Calculated properties

* C10H12N2 (space group #9), at 1 GPa: r2SCAN+D3(BJ) lattice constant a 4.790 Å, lattice constant b 16.52 Å, lattice constant c 9.864 Å, density 1.372 g/cm³, mean distance to the nearest neighbour 1.126 Å, shortest distance from H to its first shell of neighbours 1.037 Å [expt.: C10H12N2 (Cc): a = 5.113, b = 16.402, c = 10.171 Å (single crystal, 100 K, single-crystal X-ray diffraction, on the paper's own axes)]
* IrIn2BiO8 (space group #65): r2SCAN lattice constant a 6.746 Å, lattice constant b 6.927 Å, lattice constant c 6.558 Å, density 8.224 g/cm³, mean distance to the nearest neighbour 2.016 Å, shortest distance from In to its first shell of neighbours 2.122 Å
* CuBr2 (space group #12): rev-vdW-DF2 lattice constant a 7.218 Å, lattice constant b 3.490 Å, lattice constant c 6.777 Å, density 4.970 g/cm³, mean distance to the nearest neighbour 2.426 Å, β of the conventional cell 119.0 ° [expt.: a = 7.2, b = 3.5, c = 7 Å (monoclinic layered, quasi-1D chains, 298 K, powder XRD, on the paper's own axes), density 4.71 g/cm³ (293 K)]
* h-BN (space group P63/mmc), -1.2% uniaxial strain along [1-100]: r2SCAN+rVV10 lattice constant a 2.481 Å, lattice constant c 6.525 Å, density 2.353 g/cm³, mean distance to the nearest neighbour 1.431 Å, shortest distance from N to its first shell of neighbours 1.431 Å, longest distance from N to its first shell of neighbours 1.441 Å [expt.: unstrained BN (hexagonal (h-BN), P63/mmc): a = 2.504, c = 6.661 Å; unstrained BN (hexagonal, P63/mmc): density 2.2 g/cm³]
* FePt2Ni (space group #123): r2SCAN lattice constant a 3.855 Å, lattice constant c 3.641 Å, density 15.49 g/cm³, mean distance to the nearest neighbour 2.651 Å, shortest distance from Ni to its first shell of neighbours 2.651 Å, longest distance from Ni to its first shell of neighbours 2.726 Å [expt.: a = 3.871, c = 3.635 Å (ferronickelplatinum), density 15.39 g/cm³ (ferronickelplatinum)]
* ordered MgS0.25Se0.5Te0.25 (space group #25), at 2 GPa: r2SCAN lattice constant a 4.192 Å, lattice constant b 8.442 Å, lattice constant c 5.847 Å, density 3.329 g/cm³, mean distance to the nearest neighbour 2.512 Å
* IrGe2 (space group #12): r2SCAN lattice constant a 8.586 Å, lattice constant b 3.575 Å, lattice constant c 7.449 Å, density 11.36 g/cm³, mean distance to the nearest neighbour 2.493 Å, β of the conventional cell 120.4 °
* R-phase NiTi (space group #147), -1% biaxial strain in the (0001) plane: r2SCAN lattice constant a 7.141 Å, lattice constant c 5.403 Å, density 6.674 g/cm³, mean distance to the nearest neighbour 2.456 Å, shortest distance from Ni to its first shell of neighbours 2.387 Å, longest distance from Ni to its first shell of neighbours 3.036 Å [expt.: unstrained NiTi (austenite, Pm-3m): density 6.45 g/cm³; unstrained NiTi (P-3): a = 7.341, c = 5.27 Å (diffraction)]
* Sc3CoPt2 (space group #123), at 12 GPa: PBEsol lattice constant a 3.151 Å, lattice constant c 9.260 Å, density 10.54 g/cm³, mean distance to the nearest neighbour 2.694 Å, shortest distance from Co to its first shell of neighbours 2.652 Å, longest distance from Co to its first shell of neighbours 2.652 Å
* CdGd3O (space group R-3m), -1% uniaxial strain along [0001]: PBEsol lattice constant a 6.755 Å, lattice constant c 8.216 Å, density 9.209 g/cm³, mean distance to the nearest neighbour 2.579 Å, shortest distance from Cd to its first shell of neighbours 3.362 Å, longest distance from Cd to its first shell of neighbours 3.377 Å
* Cu4Ag2PdIn3Sn2 (space group Pm), +3% uniaxial strain along [001]: r2SCAN lattice constant a 7.551 Å, lattice constant b 4.318 Å, lattice constant c 14.71 Å, density 8.169 g/cm³, mean distance to the nearest neighbour 2.604 Å, shortest distance from Sn to its first shell of neighbours 2.542 Å
* ordered CdSe0.8Te0.2 (space group #160), -0.5% biaxial strain in the (11-20) plane: HSE06 lattice constant a 4.392 Å, lattice constant c 53.71 Å, density 5.557 g/cm³, mean distance to the nearest neighbour 2.669 Å, shortest distance from Se to its first shell of neighbours 2.647 Å, longest distance from Se to its first shell of neighbours 2.678 Å
* ordered Hf0.75Ti0.25O2 (space group #166): r2SCAN lattice constant a 3.534 Å, lattice constant c 34.25 Å, density 9.565 g/cm³, mean distance to the nearest neighbour 2.126 Å
* CsNa2Sb (space group #225): PBEsol lattice constant a 7.989 Å, density 3.917 g/cm³, mean distance to the nearest neighbour 3.459 Å
* CoAl3 (space group #194): r2SCAN lattice constant a 4.115 Å, lattice constant c 7.501 Å, density 4.222 g/cm³, mean distance to the nearest neighbour 2.415 Å, shortest distance from Al to its first shell of neighbours 2.376 Å, longest distance from Al to its first shell of neighbours 2.706 Å
* Hf2SnSSe5 (space group P3m1): HSE06+D3 lattice constant a 3.741 Å, lattice constant c 18.93 Å, density 6.532 g/cm³, mean distance to the nearest neighbour 2.643 Å, shortest distance from Se to its first shell of neighbours 2.660 Å, longest distance from Se to its first shell of neighbours 2.679 Å
* MnNi6Zn (space group #187): r2SCAN lattice constant a 5.034 Å, lattice constant c 4.075 Å, density 8.772 g/cm³, mean distance to the nearest neighbour 2.483 Å, shortest distance from Ni to its first shell of neighbours 2.458 Å, longest distance from Ni to its first shell of neighbours 2.576 Å
* In5N2Sb3 (space group Imm2), +0.8% uniaxial strain along [010]: r2SCAN lattice constant a 3.482 Å, lattice constant b 24.73 Å, lattice constant c 5.491 Å, density 6.795 g/cm³, mean distance to the nearest neighbour 2.491 Å, shortest distance from N to its first shell of neighbours 2.133 Å
* AuAg4CuSn4 (space group #6), -0.5% biaxial strain in the (100) plane: PBEsol lattice constant a 5.977 Å, lattice constant b 4.599 Å, lattice constant c 7.560 Å, density 9.386 g/cm³, mean distance to the nearest neighbour 2.763 Å, shortest distance from Ag to its first shell of neighbours 2.680 Å
* Ca2HfBiO6 (space group #146), +2% uniaxial strain along [1-100]: r2SCAN lattice constant a 5.820 Å, lattice constant c 14.59 Å, density 6.650 g/cm³, mean distance to the nearest neighbour 2.144 Å, shortest distance from Ca to its first shell of neighbours 2.320 Å, longest distance from Ca to its first shell of neighbours 2.492 Å
* ordered Cd0.5Hg0.5Se (space group #122): PBEsol lattice constant a 6.115 Å, lattice constant c 12.25 Å, density 6.829 g/cm³, mean distance to the nearest neighbour 2.644 Å
* Zn2Sb2O7 (space group #12), +1.2% uniaxial strain along [001]: HSE06 lattice constant a 6.197 Å, lattice constant b 9.608 Å, lattice constant c 5.412 Å, density 5.019 g/cm³, mean distance to the nearest neighbour 1.926 Å, shortest distance from Sb to its first shell of neighbours 1.893 Å
* Li3AgF6 (space group #146): r2SCAN lattice constant a 5.082 Å, lattice constant c 13.83 Å, density 3.907 g/cm³, mean distance to the nearest neighbour 1.950 Å
* NiCuSn (space group Imma), at 4.5 GPa: PBEsol lattice constant a 4.763 Å, lattice constant b 4.961 Å, lattice constant c 7.022 Å, density 9.645 g/cm³, mean distance to the nearest neighbour 2.554 Å
* TiCo6Al5 (space group #65): r2SCAN lattice constant a 4.018 Å, lattice constant b 12.05 Å, lattice constant c 5.707 Å, density 6.445 g/cm³, mean distance to the nearest neighbour 2.456 Å
* Sr2PtCoSi2 (space group #115), +1.6% biaxial strain in the (001) plane: r2SCAN lattice constant a 4.012 Å, lattice constant c 8.979 Å, density 5.576 g/cm³, mean distance to the nearest neighbour 2.646 Å, shortest distance from Sr to its first shell of neighbours 3.193 Å, longest distance from Sr to its first shell of neighbours 3.389 Å
* BaTaRhO6 (space group #149): PBEsol lattice constant a 5.260 Å, lattice constant c 5.689 Å, density 6.300 g/cm³, mean distance to the nearest neighbour 2.038 Å
* V3Al (space group #223): r2SCAN lattice constant a 4.786 Å, density 5.447 g/cm³ [expt.: a = 4.83 Å (X-ray powder diffraction)]
* SiTe (space group #5), -0.5% uniaxial strain along [100]: HSE06+D3 lattice constant a 8.697 Å, lattice constant b 4.072 Å, lattice constant c 7.436 Å, density 4.164 g/cm³, mean distance to the nearest neighbour 2.449 Å, shortest distance from Te to its first shell of neighbours 2.522 Å
* Co3NiIn12 (space group #38), at 1.5 GPa: r2SCAN lattice constant a 7.072 Å, lattice constant b 9.592 Å, lattice constant c 9.568 Å, density 8.256 g/cm³, mean distance to the nearest neighbour 2.584 Å, shortest distance from Co to its first shell of neighbours 2.564 Å
* La2Fe2Al2C (space group #12): r2SCAN lattice constant a 11.32 Å, lattice constant b 4.169 Å, lattice constant c 7.446 Å, density 5.672 g/cm³, mean distance to the nearest neighbour 2.228 Å, β of the conventional cell 130.7 °
* trirutile CuTa2O6: r2SCAN lattice constant a 4.774 Å, lattice constant c 9.037 Å, density 8.410 g/cm³, mean distance to the nearest neighbour 1.989 Å, shortest distance from Cu to its first shell of neighbours 2.066 Å, longest distance from Cu to its first shell of neighbours 2.117 Å